Simulation summary

1. rhombohedral Mg$_2$NH (#166): DFT (PBEsol) formation enthalpy -0.59 eV per atom
2. Ag₂Al₂STeSe₂ (C2, monoclinic), -0.5% biaxial strain in the (001) plane: DFT (PBEsol) strain energy per atom 0.280 meV/atom, direction-averaged in-plane stress σ$_{ip}$ (positive for tension) -0.367 GPa
3. SnSiAs2 (I-42d): HSE06 hybrid DFT (remark: without LO-TO splitting) top zone-centre optical mode 405 cm-1
4. rhombohedral Zn$_3$CdSe$_4$ (#160), under an applied pressure of 3 GPa: DD-r2SCANH calculated E$_g$ (direct) 2.427 eV; vs experiment: Zn3CdSe4 (alloy, F-43m): band gap 2.46 eV (film, 15 K, photoluminescence)
5. tetragonal CuCo$_2$W (#139), at the lattice parameters of WRh$_2$Cu: PBEsol+SOC calculated bandgap 0.00 eV
6. rhombohedral CdPbNa$_2$Cl$_6$ (#146): HSE06+BSE lowest direct exciton binding energy 0.916 eV, spectral position of the lowest-energy bright exciton 3.881 eV, BSE refractive index at 589 nm 2.052
7. trigonal AlSc$_4$YN$_6$ (#164): r2SCAN meta-GGA electron effective mass m* 0.28 mₑ
8. tetragonal Rh$_4$Cr (#87): rev-vdW-DF2 (remark: doubtful: it includes the strain energy of another functional's geometry) formation enthalpy -0.05 eV per atom
9. tetragonal GaMnTi (#107), at the lattice parameters of VMnGa: DFT (PBEsol) mean nearest-neighbour (NN) spacing 2.453 angstrom, ⟨d⟩ from the Ti site to its 14 NNs 2.693 angstrom
10. tetragonal Bi$_2$Ca$_2$Sr$_2$S (#139), uniaxially strained by -4.5% along [001]: TASK calculated E$_g$ (direct) 1.759 eV
11. orthorhombic MoZr$_2$Si$_6$ (#21): r2SCAN+rVV10 average DOS within approximately ±0.2 eV of the Fermi level 0.240 states/eV per atom
12. orthorhombic HfSeH$_2$ (#31): r2SCAN meta-GGA (remark: without LO-TO splitting) top zone-centre optical mode 1433 cm-1
13. tetragonal PdPtTi$_4$ (#123): HSE06 hybrid DFT (remark: without LO-TO splitting) top zone-centre optical mode 336 cm-1
14. rhombohedral C$_5$Bi$_4$ (#161): r2SCAN+D3(BJ) density 8.941 g/cc, mean nearest-neighbour (NN) spacing 1.908 angstrom, length of lattice vector a 8.874 angstrom, lattice parameter c 14.64 angstrom, mean distance between the Bi site and its first-shell neighbors 2.383 angstrom
15. monoclinic MgSiN$_2$ (#8): RPA@r2SCAN formation enthalpy -1.17 eV per atom
16. tetragonal Ga$_3$La$_2$Sr (#123): PET-OMat-S (machine-learned potential) formation enthalpy -0.48 eV per atom
17. tetragonal HfInSb (#129): PET-OMat-S (machine-learned potential) formation enthalpy -0.23 eV per atom
18. Ta2Mo3 (I4/mmm): r2SCAN meta-GGA lowest zone-center optical phonon frequency (negative if imaginary) 89.61 cm-1, basal-plane ρ$_e$-ph at room temperature 5.250 uOhm cm, phonon-limited resistivity along the c axis at room temperature 6.700 uOhm cm, λ$_{ep}$ 0.296, electron MFP at room temperature 15.94 nm; vs experiment: Mo0.6Ta0.4 (alloy, Im-3m): resistivity 21.2 μΩ cm (273 K, dc four-probe)
19. hexagonal Zn$_4$YAg (#191): MS2 average DOS within approximately ±0.2 eV of the Fermi level 0.472 states/eV per atom
20. tetragonal AlNiRh$_2$ (#123): MS2 average DOS within approximately ±0.2 eV of the Fermi level 0.866 states/eV per atom, Fermi velocity averaged over the Fermi surface 2.886 10⁵ m/s
21. orthorhombic AlGaN$_2$ (#31), biaxially strained by -4.5% in the (001) plane: HSE06+BSE BSE refractive index at 589 nm 2.268
22. hexagonal VMoTe$_4$ (#187): r2SCAN+rVV10 atomic volume 25.9 Å³ per atom
23. NbTiSi (I4/mmm): HSE06 hybrid DFT atomic volume 15.6 Å³ per atom
24. triclinic PtPdTe$_{10}$ (#2): PET-OMat-S (machine-learned potential) incompressibility 37 GPa